Calculated properties

La2MnCo3Ge4 [C222] was studied in PET-OMat-S (machine-learned potential) (remark: doubtful: the cell and its end members may not have kept one structure), where its ΔH_mix relative to LaMn2Ge2 (I4/mmm) and LaCo2Ge2 (I4/mmm) equals 8.247 meV atom⁻¹. As measured, unstrained RuAl (Pm-3m) has a band gap of 0 eV (metallic, no gap). B2 ruthenium aluminide (+1.5% shear, axes [001] and [110]) was studied in HSEsol, where its computed bandgap equals 0.00 eV. Within GGA-PBEsol, SnGe3O8 [Immm] (remark: doubtful) is found to have an average ε_∞ of 4.607 and a direction-averaged n(0) of 2.146. HfThBr8 [I-4m2] was studied in CAM-B3LYP+SOC, where its computed bandgap equals 6.25 eV. AgTl4AlSe8 [P-42m] was studied in r²SCAN, where its mass per unit volume equals 6.358 g/cc, its ⟨d_NN⟩ equals 2.559 angstrom, its a-axis lattice constant equals 5.979 angstrom, its unit-cell edge length c equals 11.57 angstrom and its average nearest-neighbor distance at the 4-coordinate Tl site equals 2.693 angstrom. Within LDA, KHClI [Pm] is found to have a computed lowest direct band-gap energy E_dir of 4.118 eV. Within LDA+U, aluminum vanadate (AlVO4) [C2/m] (remark: doubtful) is found to have an electron effective mass of 3.74 m0. In experiments on Zn2GeO4 (hexagonal, R-3), the refractive index is 1.769 (at 589 nm, in the basal plane). Within r²SCAN, zinc germanate (Zn2GeO4) [Imma] is found to have a softest optical mode frequency at q = 0 (negative if unstable) of 93.70 cm^-1, an average ε_∞ of 4.082 and a direction-averaged n(0) of 2.021. ordered Mg0.5Cd0.25Zn0.25Se0.25S0.75 [Cm] was studied in r²SCAN, where its enthalpy of formation equals -1.23 eV/atom. Within GGA-PBEsol, calcium hafnate (CaHfO3) [R3c] is found to have a computed lowest direct band-gap energy E_dir of 4.738 eV. Mg2BeS3 [Cc] was studied in MACE-MPA-0 (machine-learned potential) (remark: without LO-TO splitting), where its highest Γ-point phonon frequency equals 463 cm^-1. Cu2InO4 [I4_1/a] was studied in optB88-vdW, where its mean density of states in a window of roughly ±0.4 eV centred on E_F equals 0.482 states/eV per atom, its DOS spin polarization near E_F equals 1.92 % and its largest local magnetic moment (spin contribution) equals 0.021 μB. Within HSE, Sb4AlP4As [I-4m2] (in the unit cell of In4AlP4As) (remark: doubtful) is found to have a mean density of states in a window of roughly ±0.2 eV centred on E_F of 0.341 states/eV per atom. Ru7Cu [Fm-3m] was studied in PET-OMat-S (machine-learned potential), where its enthalpy of formation equals 0.26 eV/atom. Mg3Zn3S2Se2Te2 [P1] was studied in HSE (remark: doubtful: it includes the strain energy of another functional's geometry), where its ΔH_mix relative to Zn3SSeTe (Cm) and Mg3SSeTe (Cm) equals 26.64 meV atom⁻¹. Within GGA-PBEsol, TiV2Ir [F-43m] is found to have a bulk modulus K of 232 GPa. ordered Ta0.25Nb1.75Mo [I4/mmm] was studied in GGA-PBEsol, where its bulk modulus K equals 214 GPa. Within r²SCAN, Cs2CaH2F2 [I4/mmm] is found to have an a-axis lattice constant of 4.535 angstrom, a unit-cell edge length c of 15.39 angstrom, a mass per unit volume of 3.629 g/cc, a ⟨d_NN⟩ of 2.533 angstrom, a shortest Ca–X distance (X in the first shell) of 2.268 angstrom and a largest Ca–ligand distance in the first coordination shell of 2.302 angstrom. Within rVV10, NiC2N2SeS [Cm] (remark: without LO-TO splitting) is found to have a highest Γ-point phonon frequency of 2107 cm^-1. WMoRuPt [Pmmm] was studied in r²SCAN, where its enthalpy of formation equals -0.18 eV/atom. BaGeF4 [P4/mmm] was studied in LDA (remark: doubtful: it includes the strain energy of another functional's geometry), where its enthalpy of formation equals -3.08 eV/atom. Within r²SCAN, SnCd4Se5 [I-4] (+3% biaxial strain parallel to (001)) (remark: without LO-TO splitting) is found to have a highest Γ-point phonon frequency of 176 cm^-1. ordered Mg0.2Cd0.2Hg0.6S [R3m] (-4.5% biaxial strain parallel to (10-10)) was studied in HSE, where its computed bandgap equals 0.98 eV. Within LDA, Co4Al3Si [P4/mmm] (remark: doubtful: it includes the strain energy of another functional's geometry) is found to have an enthalpy of formation of -0.69 eV/atom.